First-principles data

cubic perovskite CaSnO$_{3}$
functional: DFT-PBEsol
volume per atom: 13.0 Å³ per atom
experimental value: volume 10.97 Å³/atom (diffraction)

Cu3Rh2Pt (P3m1)
functional: hybrid DFT (HSE06)
volume per atom: 13.2 Å³ per atom

A15 V$_{3}$Rh
functional: hybrid DFT (HSE06)
volume per atom: 13.2 Å³ per atom
experimental value: volume 13.54 Å³/atom (diffraction)

ZnCdSe$_{2}$ (Cm)
functional: DFT (r2SCAN)
volume per atom: 25.7 Å³ per atom

Sn$_{2}$Si$_{3}$Ge$_{3}$ (Pm), -1% uniaxial deformation along [001]
functional: GFN1-xTB (tight binding)
volume per atom: 25.0 Å³ per atom

CoAl2 (Cmcm)
functional: DFT (LDA)
volume per atom: 12.3 Å³ per atom

LaZnGa$_{2}$Al$_{4}$ (P4/mmm)
functional: PET-MAD-S 1.6 (machine-learned potential)
volume per atom: 19.0 Å³ per atom

AgBC4N4 (P-43m), -3% uniaxial strain along [001]
functional: SevenNet-l3i5 (machine-learned potential)
volume per atom: 19.3 Å³ per atom

AuAgIn$_{2}$ (Pm)
functional: HSEsol
volume per atom: 20.2 Å³ per atom

post-perovskite MgGeO$_{3}$ (Cmcm), (100)-plane biaxial strain: +1%
functional: TPSS
volume per atom: 9.6 Å³ per atom
experimental value: unstrained MgGeO3 (C2/c): volume 10.88 Å³/atom (293 K, diffraction)

Zr$_{2}$MoAu (Fm$\bar{3}$m), (001)-plane biaxial strain: +1%
functional: MS-PBEl
volume per atom: 19.1 Å³ per atom

Sr$_{2}$PdO$_{3}$ (Immm)
functional: GAM
volume per atom: 16.0 Å³ per atom
experimental value: volume 15.10 Å³/atom (diffraction)

ScInN2 (R-3m), at 2 GPa
functional: DFT-PBEsol
volume per atom: 11.7 Å³ per atom

SrAlInSnO6 (R3)
functional: DFT (r2SCAN)
volume per atom: 14.4 Å³ per atom

C54 TiGe$_{2}$ (Fddd), (001)-plane biaxial strain: +0.5%
functional: PET-MAD-S 1.6 (machine-learned potential)
volume per atom: 16.1 Å³ per atom
experimental value: unstrained TiGe2 (Fddd): volume 15.97 Å³/atom (diffraction)

Ba$_{2}$BN$_{2}$Cl (R$\bar{3}$m)
functional: PET-OMAD-S (machine-learned potential)
volume per atom: 23.8 Å³ per atom

wurtsalt ZnZrN$_{2}$ (P3m1), (0001)-plane biaxial strain: +3%
functional: DFT-PBEsol
volume per atom: 12.6 Å³ per atom

Al2O3 (P63/mmc)
functional: DFT (r2SCAN)
volume per atom: 9.0 Å³ per atom
experimental value: Al2O3 (R-3c): volume 8.50 Å³/atom (diffraction)

Ta$_{2}$WO$_{8}$ (Cm), (001)-plane biaxial strain: +0.75%
functional: hybrid DFT (HSE06)
volume per atom: 13.9 Å³ per atom

LaSe$_{2}$ (C2/m)
functional: PET-OMAD-S+D3(BJ) (machine-learned potential)
remark: doubtful: it relaxed to a cell whose proportions differ from the given one's by over 8%
volume per atom: 27.5 Å³ per atom

CdZn4Se4Te (R3m), -0.8% biaxial strain in the (11-20) plane
functional: SevenNet-l3i5 (machine-learned potential)
volume per atom: 25.6 Å³ per atom

wurtzite AlAs (P63mc), -2.4% uniaxial strain along [0001]
functional: PET-OMat-S (machine-learned potential)
volume per atom: 23.2 Å³ per atom
experimental value: unstrained AlAs (F-43m): volume 22.67 Å³/atom (diffraction)

NiZn$_{2}$Si (I4/mmm)
functional: DFT (r2SCAN)
volume per atom: 12.5 Å³ per atom

Hg2Pb2Te3Se (Fmm2)
functional: DFT (r2SCAN)
volume per atom: 39.6 Å³ per atom